Calculated properties

Calculations on BeMg3Te4 (#215) with HSE06 yield a mean atomic volume of 31 A^3/atom.

With WC, we obtain for YZnGa2 (#123) a mean atomic volume of 18 A^3/atom.

With vdW-DF3-opt1, we obtain for Sr2ZnGa3Al4 (#115) a mean atomic volume of 21 A^3/atom.

Calculations on rutile RuO2 with MACE-MPA-0 (machine-learned potential) yield a mean atomic volume of 11 A^3/atom. Experimentally, it has a volume of 10.45 Å³/atom (diffraction).

Calculations on Ge3SSe5 (#156) with rVV10 yield a mean atomic volume of 23 A^3/atom.

Calculations on K2AgYI6 (#146) with r2SCAN yield a mean atomic volume of 42 A^3/atom.

Calculations on K2NaBr3 (#71) with PBEsol yield a mean atomic volume of 32 A^3/atom.

With PBEsol, we obtain for Na2CdHfSe2Te2 (#42) a mean atomic volume of 34 A^3/atom.

With PET-OMat-S (machine-learned potential), we obtain for Al5P4Sb (#160) a mean atomic volume of 22 A^3/atom.

With LDA, we obtain for AlTe (Fm-3m) (+0.75% uniaxial strain along [001]) a mean atomic volume of 24 A^3/atom.

With LDA, we obtain for Sr2CuO2Br (#166) a mean atomic volume of 21 A^3/atom. In the lab, it shows a volume of 22.21 Å³/atom (diffraction).

Calculations on MoWS2Se2 (#8) with rVV10 yield a mean atomic volume of 20 A^3/atom.

With PET-OMat-S+D3(BJ) (machine-learned potential), we obtain for Al5P2As3 (#44) a mean atomic volume of 22 A^3/atom.

Calculations on CaZn3S2Se2 (#38) with r²SCAN+rVV10 yield a mean atomic volume of 22 A^3/atom.

With r2SCAN, we obtain for InAl3P3Sb (Pmm2) (+3% biaxial strain in the (001) plane) a mean atomic volume of 24 A^3/atom.

With HSE06, we obtain for Mg6NPSb2 (#225) a mean atomic volume of 19 A^3/atom.

Calculations on Sc3SnO (#221) with PBEsol yield a mean atomic volume of 17 A^3/atom.

Calculations on Ir2CuAl (#225) with HISS yield a mean atomic volume of 13 A^3/atom.

With r²SCAN+SOC, we obtain for Zn3Zr2TiN6 (C2/m) a mean atomic volume of 11 A^3/atom.

Calculations on LaNiSiN (#129) with SevenNet-l3i5 (machine-learned potential) yield a mean atomic volume of 16 A^3/atom.

With SevenNet-0 (machine-learned potential), we obtain for CdHfN2 (#156) a mean atomic volume of 14 A^3/atom.

Calculations on TiZr2S2Se4 (#12) (+1.5% biaxial strain in the (010) plane) with rVV10 yield a mean atomic volume of 25 A^3/atom.

Calculations on TiRu2RhAl2 (#65) with PBEsol yield a mean atomic volume of 13 A^3/atom.

Calculations on CoPt2Ni (P-1) with PBEsol yield a mean atomic volume of 13 A^3/atom.

With MACE-MPA-0 (machine-learned potential), we obtain for Nb4W (#87) a mean atomic volume of 18 A^3/atom.

With EAM (force field), we obtain for Ta4Pt3 (#191) a mean atomic volume of 17 A^3/atom.

With HSE06, we obtain for Cu5Sn (#155) a mean atomic volume of 14 A^3/atom.

With GFN1-xTB (tight binding), we obtain for WMoS4 (#38) (remark: doubtful: it relaxed to a cell whose proportions differ from the given one's by over 8%) a mean atomic volume of 17 A^3/atom.

With SCAN+rVV10, we obtain for PtMn (R-3m) (remark: not the ground state; doubtful) a mean atomic volume of 13 A^3/atom. In the lab, PtMn (P4/mmm) shows a volume of 13.79 Å³/atom (diffraction).

With r2SCAN, we obtain for As2SiO5 (Cmc21) a mean atomic volume of 14 A^3/atom.

With LDA, we obtain for SnReS2Se2 (P-6m2) a mean atomic volume of 20 A^3/atom.

Calculations on ScMo5 (#12) (at 6 GPa) with HSE06 yield a mean atomic volume of 16 A^3/atom.